Experiment gives LiLuF4 (I41/a) a band gap of 10.4 eV (scheelite, single crystal). According to DD-r2SCANH with spin-orbit coupling, LiLuF4 (I41/a) has a calculated bandgap energy of 13.42 eV.
At the HSE06 level, AuNa$_{2}$Sb (P6$_{3}$/mmc) shows a calculated bandgap energy of 0.00 eV.
According to HSE06, KAuS$_{2}$H$_{2}$ (C2) has a calculated bandgap energy of 4.20 eV.
At the HSE06 level, AlBiB$_{2}$S$_{6}$ (P1) shows a calculated bandgap energy of 2.69 eV.
According to DD-r2SCANH with spin-orbit coupling, MoRbCsSe$_{4}$ (Pnma) has a calculated bandgap energy of 2.17 eV.
At the r²SCAN level, TiMgK$_{2}$S$_{4}$ (P2) shows a calculated bandgap energy of 1.24 eV.
Experimentally, AlSrSiH (P3m1) has an optical gap of 0.63 eV (at an unstated temperature, by optical absorption). According to HSE06, AlSrSiH (P3m1) has a calculated bandgap energy of 1.14 eV.
According to PBEsol, CuTh$_{2}$Si$_{3}$ (P$\bar{6}$m2) has a calculated bandgap energy of 0.00 eV.